[evGW@r2SCAN] Sr-åkermanite (MgO7Si2Sr2), Au-on-Mg substitution (Au_Mg), 1 in 4 (remark: doubtful): calculated largest eigenvalue gap in the neighborhood of the Fermi level = 3.697 eV; vs experiment: undoped MgO7Si2Sr2 (P-421m): optical gap = 7.0 eV (roughly, between 10 K and room temperature, from the excitation spectra of Eu²⁺)
[DFT-r2SCAN] tetragonal InN8Sc5Y2 in #123: calculated largest eigenvalue gap in the neighborhood of the Fermi level = 0.635 eV, calculated electronic gap between occupied and empty levels = 0.635 eV
[DFT-HSE06] triclinic Br6CsLi2Y in #1: calculated largest eigenvalue gap in the neighborhood of the Fermi level = 5.523 eV, calculated electronic gap between occupied and empty levels = 5.523 eV
[GW (G₀W₀@r2SCAN)] trigonal Ca2CdI6 in #162, neutral Ca monovacancy (V_Ca), 27-atom cell: calculated largest eigenvalue gap in the neighborhood of the Fermi level = 1.914 eV, calculated electronic gap between occupied and empty levels = 1.649 eV
[DFT-HSE06] MgGeP2 in I-42d, Rh substituting for Mg, 1 in 8: calculated largest eigenvalue gap in the neighborhood of the Fermi level = 0.398 eV, calculated electronic gap between occupied and empty levels = 0.000 eV; vs experiment: undoped MgGeP2 (sphalerite, F-43m): band gap = 2.0 eV
[DFT-HSE06] trigonal As2Ge2Te5 in #164, Sn-on-Ge substitution (Sn_Ge), 25% Sn: calculated largest eigenvalue gap in the neighborhood of the Fermi level = 0.322 eV, calculated electronic gap between occupied and empty levels = 0.322 eV
[DFT-HSE06] Sc4InAlN6 in Pmm2, neutral N vacancy (site 4 of 6), 48-atom cell: calculated largest eigenvalue gap in the neighborhood of the Fermi level = 0.987 eV, calculated electronic gap between occupied and empty levels = 0.000 eV
[DFT-HSE06] triclinic BaCuN in #2, neutral O interstitial (O_i), 36-atom cell: calculated largest eigenvalue gap in the neighborhood of the Fermi level = 0.615 eV, calculated electronic gap between occupied and empty levels = 0.000 eV